First-principles data

Experimentally, LaScO3 (Pnma) has a band gap of 6.0 eV (onset of optical conductivity). With PBE, we obtain for LaScO3 (lanthanum scandium oxide) (I4/mcm, no. 140) a theoretical smallest direct gap of 3.331 eV.

With LDA, we obtain for YFe2B2 (I4/mmm, no. 139) ((100) biaxial strain, ε = -4.5%) a net moment of 0.27 μB per atom.

Calculations on CPb2O6 (C2, no. 5) with PBEsol yield a volume of 11.6 Å³ per atom.

With SCAN, we obtain for Mg4S2SeTe (P3m1, no. 156) a theoretical band gap of 1.93 eV.